{"compound": "K2GaInO4", "space_group": "P2/m, monoclinic", "method": "DD-RSH-CAM+SOC", "calculated lowest direct bandgap [eV]": 5.800}
{"compound": "BSi2P", "space_group": "I-42d, tetragonal", "system": "external pressure of 8 GPa", "method": "DD-r2SCANH", "calculated lowest direct bandgap [eV]": 0.883}
{"compound": "Rb3K3TeS2Se3", "space_group": "R3, rhombohedral", "system": "+0.75% uniaxial deformation along [1-100]", "method": "DFT (LDA)", "calculated lowest direct bandgap [eV]": 0.902}
{"compound": "Ga4PAs3", "space_group": "I-42m", "system": "on the lattice of Al4PAs3", "method": "hybrid DFT (HSE06)", "calculated lowest direct bandgap [eV]": 1.648, "experiment": "Ga4PAs3 (alloy, F-43m): band gap = 1.72 eV (film, photoluminescence)"}
{"compound": "Ga2AlP2Sb", "space_group": "I-4m2", "method": "GW (G₀W₀@r2SCAN)", "calculated lowest direct bandgap [eV]": 1.428}
{"compound": "Ti2Ru3Bi2", "space_group": "R3m, rhombohedral", "method": "DD-PBE0", "calculated lowest direct bandgap [eV]": 0.625}
{"compound": "ordered PbS0.5Se0.5", "space_group": "R-3m, rhombohedral", "method": "mBJ", "calculated lowest direct bandgap [eV]": 1.047, "experiment": "PbS0.5Se0.5 (alloy, Fm-3m): band gap = 0.33 eV (300 K)"}
{"compound": "Ga6P3As2Sb", "space_group": "Pmm2, orthorhombic", "method": "DFT (LDA)", "calculated lowest direct bandgap [eV]": 0.548}
{"compound": "In2SnO5", "space_group": "Cmcm, orthorhombic", "method": "hybrid DFT (HSE06)", "calculated lowest direct bandgap [eV]": 3.036}
{"compound": "BaSeO4", "space_group": "I41/amd, tetragonal", "method": "mBEEF", "calculated lowest direct bandgap [eV]": 4.570}
{"compound": "K2TlGaSe6", "space_group": "Cm, monoclinic", "method": "HISS", "calculated lowest direct bandgap [eV]": 1.060}
{"compound": "Cs4BeAs2", "space_group": "R-3m, rhombohedral", "method": "r2SCAN0", "calculated lowest direct bandgap [eV]": 2.568}
{"compound": "As2Se3", "space_group": "P-3m1, trigonal", "method": "HSE06+D3", "calculated lowest direct bandgap [eV]": 1.038, "experiment": "As2Se3 (phase not stated): smallest direct gap = 2.2 eV (single crystal, optical absorption and photoconduction)"}
{"compound": "ordered Sn0.125Ge0.625Si0.25", "space_group": "R3m, rhombohedral", "method": "r2SCAN+SOC", "calculated lowest direct bandgap [eV]": 0.157}
{"compound": "Sc2YN3", "space_group": "Cmcm", "method": "HISS+SOC", "calculated lowest direct bandgap [eV]": 1.568, "hole conductivity effective mass (directional harmonic mean) [m₀]": 0.362}
{"compound": "InGaAl2N4", "space_group": "P-42m, tetragonal", "system": "external pressure of 5 GPa", "method": "DFT (r2SCAN)", "calculated lowest direct bandgap [eV]": 2.533}
{"compound": "Li7TaO6", "space_group": "R3", "method": "r2SCAN+SOC", "calculated lowest direct bandgap [eV]": 5.167}
{"compound": "LiNbSO6", "space_group": "R3, rhombohedral", "method": "GLLB-SC", "calculated lowest direct bandgap [eV]": 4.592}
{"compound": "stannite Ag2CdSnS4", "method": "HSEsol", "calculated lowest direct bandgap [eV]": 1.203}
{"compound": "Mg3Cd4S5Se2", "space_group": "R3m", "system": "on the lattice of Mg3Zn4S5Se2", "method": "hybrid DFT (HSE06)", "calculated lowest direct bandgap [eV]": 2.917}
{"compound": "Y3Sc2InN6", "space_group": "C2/m, monoclinic", "method": "r2SCAN0", "calculated lowest direct bandgap [eV]": 2.659}
{"compound": "M'-LuTaO4", "method": "hybrid DFT (HSE06)", "calculated lowest direct bandgap [eV]": 6.077}
{"compound": "ordered W0.75Mo0.25Se2", "space_group": "P-6m2, hexagonal", "system": "using the W3MoS8 cell parameters", "method": "hybrid DFT (HSE06)", "calculated lowest direct bandgap [eV]": 2.075}
{"compound": "chalcopyrite MgSiP2", "space_group": "I-42d, tetragonal", "system": "under +1.5% shear between [100] and [001]", "method": "DSH", "calculated lowest direct bandgap [eV]": 2.188, "experiment": "unstrained MgSiP2 (chalcopyrite, I-42d): band gap = 2.34 eV (UV-vis-NIR transmittance)"}
{"compound": "ordered AlP0.75As0.25", "space_group": "I-42m, tetragonal", "system": "-1.2% uniaxial deformation along [001]", "method": "DFT (PBEsol)", "calculated lowest direct bandgap [eV]": 1.294}
{"compound": "LiTlZrF6", "space_group": "P312, trigonal", "method": "WC", "calculated lowest direct bandgap [eV]": 5.701}
{"compound": "Cu2ZnSiS4", "space_group": "Pc, monoclinic", "system": "-1.2% (100) biaxial strain", "method": "SCAN+rVV10", "calculated lowest direct bandgap [eV]": 2.124, "experiment": "unstrained Cu2ZnSiS4 (wurtz-stannite, Pmn21): smallest direct gap = 3.32 eV (300 K)"}
{"compound": "KIF2", "space_group": "P63/mmc", "system": "-1.5% biaxial strain in the (10-10) plane", "method": "HSEsol", "calculated lowest direct bandgap [eV]": 2.909, "total energy per atom referenced to zero strain [meV/atom]": 1.143, "average of the two in-plane principal stresses (tension taken as positive) [GPa]": -0.486}
{"compound": "LaLuCu2O2Te2", "space_group": "P4mm", "method": "DFT (PBEsol)", "calculated lowest direct bandgap [eV]": 1.176}
{"compound": "CdZnO2", "space_group": "Pmc21", "method": "evGW@r2SCAN", "calculated lowest direct bandgap [eV]": 1.200}
{"compound": "Pb6SSe5", "space_group": "C2/m, monoclinic", "system": "-1% (100) biaxial strain", "method": "HISS", "calculated lowest direct bandgap [eV]": 0.852, "total energy per atom referenced to zero strain [meV/atom]": 1.498, "average of the two in-plane principal stresses (tension taken as positive) [GPa]": -0.846}
{"compound": "TeSeO6", "space_group": "R-3, rhombohedral", "system": "+2.4% uniaxial deformation along [0001]", "method": "DFT (LDA)", "calculated lowest direct bandgap [eV]": 1.011}